{"formula": "CaMg2Bi2", "sg": "P-3m1", "case": "biaxially strained by +1.5% in the (0001) plane, cell otherwise fixed", "xc": "DFT (LDA)", "computed band gap [eV]": 0.5}
{"formula": "BeZn2CdSe4", "sg": "P-42m", "case": "on the lattice of BeZn2CdS4", "xc": "MGGAC", "computed band gap [eV]": 3.2}
{"formula": "IrCu", "sg": "I41/amd", "case": "on the lattice of IrRh", "xc": "hybrid DFT (HSE06)", "computed band gap [eV]": 0.0}
{"formula": "MgLaZn2Ge2", "sg": "P-3m1", "xc": "SCAN", "computed band gap [eV]": 0.0}
{"formula": "TiSiO4", "sg": "F-43m", "xc": "WC", "computed band gap [eV]": 4.1}
{"formula": "NaInPbO4", "sg": "I-4", "xc": "SCAN0", "computed band gap [eV]": 3.4}
{"formula": "Hf6AuSn", "sg": "Pm-3", "xc": "hybrid DFT (HSE06)", "computed band gap [eV]": 0.0}
{"formula": "Y10BC", "sg": "C2/m", "xc": "hybrid DFT (HSE06)", "computed band gap [eV]": 0.0}
{"formula": "LiAuF2", "sg": "R-3m", "xc": "PBEsol+D3(BJ)+SOC", "computed band gap [eV]": 1.0}
{"formula": "Ba2SrNa", "sg": "F-43m", "case": "cell parameters taken from Ba2SrCa", "xc": "rMS-RPBEl", "computed band gap [eV]": 0.0}
{"formula": "ordered Ta0.5Nb0.5As0.25P0.75", "sg": "Cm", "xc": "SOGGA", "computed band gap [eV]": 0.0}
{"formula": "SrCa2S3", "sg": "P-3m1", "xc": "HSE12", "computed band gap [eV]": 3.7}
{"formula": "Cd2OS", "sg": "P3m1", "case": "at a pressure of 1.5 GPa", "xc": "r2SCANh", "computed band gap [eV]": 0.5}
{"formula": "B3 BeS", "xc": "DD-RSH-CAM", "computed band gap [eV]": 4.6, "expt.": "band gap = 5.5 eV"}
{"formula": "chalcopyrite CuAlSe2", "sg": "I-42d", "xc": "DD-PBE0", "computed band gap [eV]": 1.9, "expt.": "band gap = 2.67 eV (direct)"}
{"formula": "Cs4ClBr3", "sg": "Pm-3m", "xc": "hybrid DFT (HSE06)", "computed band gap [eV]": 5.5}
{"formula": "Ca2PtBi3", "sg": "R32", "xc": "DFT (r2SCAN)", "computed band gap [eV]": 0.0}
{"formula": "GaTaO4", "sg": "Cmmm", "case": "under uniaxial strain of +3% in the [100] direction, other dimensions fixed", "xc": "hybrid DFT (HSE06)", "computed band gap [eV]": 3.4, "expt.": "unstrained GaTaO4 (P2/c): band gap = 4.61 eV (powder, diffuse reflectance)"}
{"formula": "Ru3CN2", "sg": "Amm2", "case": "cell parameters taken from Ta3CN2", "xc": "rev-vdW-DF2", "computed band gap [eV]": 0.0}
{"formula": "ZnInPS", "sg": "R3m", "case": "cell parameters taken from ZnGaPS", "xc": "hybrid DFT (HSE06)", "computed band gap [eV]": 1.9}
{"formula": "Ge", "sg": "P43212", "case": "-1.5% biaxial strain parallel to (001)", "xc": "TASK", "computed band gap [eV]": 1.1}
{"formula": "InAl2P2Sb", "sg": "P3m1", "xc": "hybrid DFT (HSE06)", "remark": "doubtful", "computed band gap [eV]": 0.2}
{"formula": "YAuSTe", "sg": "R-3m", "xc": "rVV10", "computed band gap [eV]": 0.0}
{"formula": "Na2BeGeSeS3", "sg": "P1", "xc": "hybrid DFT (HSE06)", "computed band gap [eV]": 3.7}
{"formula": "PtSSe", "sg": "R-3m", "case": "under +3.6% shear between [1-100] and [0001]", "xc": "HSE06+D3(BJ)", "computed band gap [eV]": 0.2}
{"formula": "CsYHgBr6", "sg": "P312", "case": "at a pressure of 3 GPa", "xc": "DFT (r2SCAN)", "computed band gap [eV]": 2.3}
{"formula": "V4WRu", "sg": "Cmmm", "case": "-1% biaxial strain in the (001) plane", "xc": "r2SCAN+D3(BJ)", "computed band gap [eV]": 0.0}
{"formula": "HfSnPt3Se10", "sg": "P3m1", "case": "at a pressure of 1.5 GPa", "xc": "r2SCAN+rVV10", "computed band gap [eV]": 0.0}
{"formula": "ordered Cd0.8Hg0.2Te", "sg": "Imm2", "xc": "r2SCAN+D4", "computed band gap [eV]": 0.8, "expt.": "Cd0.8Hg0.2Te (alloy, F-43m): band gap = 1.05 eV (300 K, optical transmission)"}
{"formula": "In4N3As", "sg": "P3m1", "xc": "HISS", "computed band gap [eV]": 0.0}
{"formula": "CsPbBr3", "sg": "I4/mcm", "case": "biaxially strained by +1.6% in the (110) plane, cell otherwise fixed", "xc": "revM06", "computed band gap [eV]": 4.2}
{"formula": "MgZn2STe2", "sg": "Imm2", "xc": "hybrid DFT (HSE06)", "computed band gap [eV]": 2.1}